{"formula": "bct Sn", "sg": "I4/mmm", "experimental value": "volume = 29.51 Å³/atom (diffraction)", "xc": "DFT (r2SCAN)", "volume [Å³/atom]": 27.2}
{"formula": "ordered BaSi0.25Ge0.75", "sg": "Cm", "xc": "DFT (PBEsol)", "volume [Å³/atom]": 31.2}
{"formula": "PtRh6Mg", "sg": "C2/m", "xc": "DFT (r2SCAN)", "volume [Å³/atom]": 14.2}
{"formula": "ordered Mg0.25Cd0.75Se", "sg": "C2/m", "case": "+2% axial strain in the [100] direction", "xc": "DFT (r2SCAN)", "volume [Å³/atom]": 22.6}
{"formula": "BiLaRb2S4", "sg": "P2/m", "case": "at 2 gigapascals", "xc": "SevenNet-l3i5 (machine-learned potential)", "volume [Å³/atom]": 28.8}
{"formula": "Mg2CdS2Se", "sg": "R3m", "xc": "DFT (PBEsol)", "volume [Å³/atom]": 24.4}
{"formula": "C5H5F3Zr", "sg": "P21/m", "case": "at 1.5 GPa", "xc": "PET-MAD-S 1.6+D3(BJ) (machine-learned potential)", "volume [Å³/atom]": 10.5}
{"formula": "PdHf", "sg": "P4/nmm", "case": "+1.5% (110) biaxial strain", "xc": "PET-OMat-S (machine-learned potential)", "volume [Å³/atom]": 18.8}